tetragonal Li₂HgGeO₄ in I-42m
functional: strained cells' stresses (r2SCAN+rVV10)
longitudinal modulus, as AMSET was given it: 130 GPa

orthorhombic Y₂SbSe in Pmmn
functional: r²SCAN
shear modulus: 43 GPa
Young's modulus: 108 GPa

cubic ZnGa₂O₄ in Fd-3m, temperature: 300
functional: Boltzmann equation in PET-OMat, on a structure that the potential relaxed and DFT didn't
mean lattice thermal conductivity at 300 K by the Boltzmann equation in a learned potential: 18.47 W/(m K)
lattice thermal conductivity in its best direction at 300 K by the Boltzmann equation in a learned potential: 18.47 W/(m K)
lattice thermal conductivity in its worst direction at 300 K by the Boltzmann equation in a learned potential: 18.47 W/(m K)
ratio of the best direction's lattice thermal conductivity to the worst's at 300 K by the Boltzmann equation in a learned potential: 1.00
mean lattice thermal conductivity with one isotope of each element at 300 K by the Boltzmann equation in a learned potential: 18.73 W/(m K)
mean width of the phonons, as a share of their frequency, at 300 K by the Boltzmann equation in a learned potential: 1.75 %
experiment: thermal conductivity = 22.1 W/(m K) (single crystal, 295 K, laser flash diffusivity)

orthorhombic Bi₂SiO₅ in Cmc2₁
functional: r²SCAN
electronic permittivity by r2SCAN: 4.55

trigonal BaZnO₂ in P3₁21
functional: r2SCAN, quasi-harmonic to first order
mean linear thermal expansion at 300 K by r2SCAN: 9.8 10⁻⁶/K
mean linear thermal expansion from 300 to 1000 K by r2SCAN: 10.9 10⁻⁶/K
mean Grüneisen parameter at 300 K by r2SCAN: 1.25
thermal pressure coefficient at 300 K by r2SCAN: 2.66 MPa/K

trigonal BiZrRuO₆ in P312, temperature: 300
functional: Boltzmann equation in the hybrid HSE06
mean width of the phonons, as a share of their frequency, at 300 K by the Boltzmann equation in HSE06: 6.10 %
share of the lattice thermal conductivity that is tunnelling between modes at 300 K by the Boltzmann equation in HSE06: 32.09 %

LuIr7 in Fm-3m
functional: r²SCAN
ratio of the second-greatest to the greatest of the three principal plasma energies: 1
share of sunlight that a flat surface absorbs: 24 %
transmittance of daylight through a film 10 nm thick: 13 %
plasmonic quality −ε1/ε2 at 633 nm: 0.56
reflectance at 633 nm: 72 %
contrast of the reflectance between polarisations at 633 nm: 0 points

tetragonal TaNi₇ in I4/mmm
functional: r²SCAN
root-mean-square Fermi velocity: 1.68 10⁵ m/s
plasma frequency along a: 3.11 eV
plasma frequency along b: 3.11 eV
plasma frequency along c: 2.47 eV

monoclinic SrNiSn in P2₁/c
functional: r²SCAN
root-mean-square Fermi velocity: 3.80 10⁵ m/s

hexagonal ScAlO₃ in P6₃cm
functional: r²SCAN
volume: 10.2 Å³ per atom
experiment: ScAlO3 (Pnma): volume = 9.30 Å³/atom (293 K, diffraction)

CaZnF4 in I41/a
functional: Boltzmann equation in r2SCAN
share of the lattice thermal conductivity that is tunnelling between modes in r2SCAN at 300 K: 28.58 %
ratio of the best direction's lattice thermal conductivity to the worst's at 300 K by the Boltzmann equation in r2SCAN: 1.37
lattice thermal conductivity in its worst direction at 300 K by the Boltzmann equation in r2SCAN: 1.71 W/(m K)
mean width of the phonons, as a share of their frequency, in r2SCAN at 300 K: 6.3 %
mean lattice thermal conductivity at 300 K by the Boltzmann equation in r2SCAN: 2.13 W/(m K)

rhombohedral Ba₂BiNbO₆ in R-3, (10-11)-oriented surface
functional: r²SCAN
surface energy: 0.61 J/m²

Mg2ZrSn in P4/mmm
functional: r²SCAN
formation energy: -0.32 eV per atom

NiAlW2O8 in P1
functional: Boltzmann equation in r2SCAN+U
share of the lattice thermal conductivity that is tunnelling between modes at 300 K by the Boltzmann equation in r2SCAN+U: 5.14 %
mean width of the phonons, as a share of their frequency, in r2SCAN+U at 300 K: 1.4 %

orthorhombic HoCoGe₃ in Cmmm, (131)-oriented surface, no spin
functional: r²SCAN
work function: 4.16 eV

tetragonal Y₂Sc₂Ga₂O in I4/mmm
functional: Boltzmann equation in the hybrid HSE06
remark: without scattering by electrons; metallic, and in good metals electrons carry most of the heat; the lattice part leaves out scattering by electrons, so may be too high
ratio of the best direction's lattice thermal conductivity to the worst's at 300 K by the Boltzmann equation in HSE06: 2.94
lattice thermal conductivity in its worst direction at 300 K by the Boltzmann equation in HSE06: 3.93 W/(m K)
mean lattice thermal conductivity at 300 K by the Boltzmann equation in HSE06: 9.00 W/(m K)
mean lattice thermal conductivity in HSE06 at 300 K in grains of 20 nm: 3.35 W/(m K)

Cd2ZnSe2S in Imm2, (100) surface
functional: r²SCAN
surface energy: 0.37 J/m²

tetragonal Hg₃BeSe₄ in I-42m
functional: r²SCAN
net magnetic moment: 0.00 μB per atom

Gd2Mo3O12 in C2/c
functional: r2SCAN+U
bulk modulus: 74 GPa

tetragonal CsLiHgTe₂ in I-4m2
functional: r2SCAN+rVV10
net magnetic moment: 0.00 μB per atom

hexagonal ZrMn₆Si₆ in P6/mmm, gap: HSE06
functional: Meep, on r2SCAN
mask's difference in best focus between two pitches: 6.2 nm
contrast of the mask's dense lines: 94.1 %

orthorhombic Li₄Lu₂O₅ in Cmmm
functional: r²SCAN
shear modulus: 77 GPa
Young's modulus: 190 GPa

orthorhombic Mg₂Hg in Pnma, gap: HSE06, wavelength: 365, period: 100, width: 30, height: 150
functional: Meep, on PBEsol
wire-grid extinction ratio at 365 nm: 23.1 dB
wire-grid transmittance at 365 nm: 80 %

kermesite (Sb₂OS₂) in P-1
functional: strained cells' stresses (r2SCAN+rVV10)
longitudinal modulus, as AMSET was given it: 52 GPa